Calculated properties

Mg₄MnNi₇ (space group C222₁), middle one of the dopant pairs by DFT-HSE06 -> near-Fermi-level density of states (DOS, window half-width ≈ 0.4 eV) 0.308 states/eV per atom, maximum site-projected spin moment 3.909 μB
TiSnSi₂O₈ (space group Pmmm) by DFT-r2SCAN -> volume per atom 10 Å^3/atom
ZnVO₃ (space group P1̄), (001) facet, slab thickness = 19.9 Å by DFT-PBEsol -> EA 4.5 eV
ScBi₂SbTe₆ (space group Pm), two-dimensional structure, N = 2 layers by HSE06+D3 (remark: doubtful) -> EA 4.7 eV
VW₂MoSi₈ (space group P4/mmm), Sb_{Si} (next to 5 Si, 4 V and 1 W), substituted fraction x = 1/32 by DFT-PBEsol -> ΔE_sub 1.8 eV
ordered MoSSe₀.₅Te₀.₅ (space group R3m), Te_{Se} (q = 0), 24-atom supercell by DFT-HSE06 -> calculated widest DOS gap near the Fermi level EF 1.023 eV, calculated HOMO-LUMO energy gap ΔEHL 1.023 eV
Mg₁₂RhIn₃ (space group P4/mmm), V_{Mg} (q = 0) (site 4 of 5), 32-atom supercell, elemental reference states by DFT-PBEsol -> formation energy 0.9 eV
CaY₂O₂ (space group I4/mmm), (100) facet, slab thickness = 5.8 Å by DFT-PBEsol (remark: doubtful) -> near-Fermi-level density of states (DOS, window half-width ≈ 0.2 eV) 0.554 states/eV per atom
ordered OsSi₀.₂₅Ge₀.₇₅ (space group R3) by SevenNet-0 (machine-learned potential) -> G_VRH 22.71 GPa, VRH-averaged elastic modulus E 65.32 GPa, highest phonon frequency at q = 0 for the cell used in the calculation 407.9 cm⁻¹, mixing enthalpy with respect to P213 OsGe and P213 OsSi -11.58 meV/atom, Hill-averaged Poisson ratio 0.438, longitudinal wave speed cL in a polycrystal 3.780 km s⁻¹
Ru₆Ge₂Si (space group P6̄2m) by HISS -> near-Fermi-level density of states (DOS, window half-width ≈ 0.4 eV) 0.764 states/eV per atom
Pb₂O₃ (space group Pnma) by HISS -> calculated Eg^dir 1.574 eV
Sr2PdIn2Sn4 (space group I4/mmm) by DFT-r2SCAN -> lattice parameter a 7.076 Å, length of lattice vector c 9.820 Å
YAl₆ (space group P4/nbm) by DFT-r2SCAN -> lattice parameter a 5.862 Å, length of lattice vector c 7.856 Å
LaAl2Ge2 (space group P-3m1) by PET-MAD-S 1.6 (machine-learned potential) -> volume per atom 22 Å^3/atom [lab value: volume 22.43 Å³/atom (diffraction)]
Co2Au10In3Sn (space group Cm) by PET-OMat-S (machine-learned potential) -> volume per atom 18 Å^3/atom
Hf₂TiSe₂Te₄, two-dimensional structure by v2-sregTM -> near-Fermi-level density of states (DOS, window half-width ≈ 0.4 eV) 0.260 states/eV per atom
ZrO₂ (space group C2/m), (010) facet, slab thickness = 7.4 Å by PET-MAD-S 1.6 (machine-learned potential) -> γ_surf 1.6 J/m² [lab value: ZrO2 (monoclinic, P21/c): mean surface energy 1.9 J/m² (surface enthalpy, derived from experimental data)]
Y₂BiO₂ (space group I4/mmm), Ga_{Bi}, substituted fraction x = 1/5 by DFT-HSE06 -> ΔE_sub 1.5 eV
La₃Ir₂PtSn₃ (space group P31m), Bi_{Sn}, substituted fraction x = 1/9 by DFT-PBEsol -> near-Fermi-level density of states (DOS, window half-width ≈ 0.4 eV) 0.438 states/eV per atom
Ta₄CN₃ (space group P6̄m2), (112̄0) facet, slab thickness = 5.9 Å by vdW-DF2 -> work function 4.7 eV
L12 Ni₃Si, (311) facet, slab thickness = 7.3 Å by DFT-HSE06 -> near-Fermi-level density of states (DOS, window half-width ≈ 0.2 eV) 0.479 states/eV per atom
NaAgTe₂O₇ (space group Imma) by DFT-HSE06 (remark: doubtful) -> calculated band gap Eg 0.8 eV
Ba2CaSnSe4 (space group P2/m), Bi substituting for Se (next to 3 Ba, 1 Ca and 2 Sn), 1 in 16 by B1WC -> calculated widest DOS gap near the Fermi level EF 1.207 eV, net spin magnetic moment per cell 1 μB, maximum site-projected spin moment 0.198 μB
Ga₄N₃As (space group Cm), Pb_{Ga} (next to 3 N), substituted fraction x = 1/16 by DFT-HSE06 (remark: doubtful: it includes the strain energy of another functional's geometry) -> ΔE_sub 3.7 eV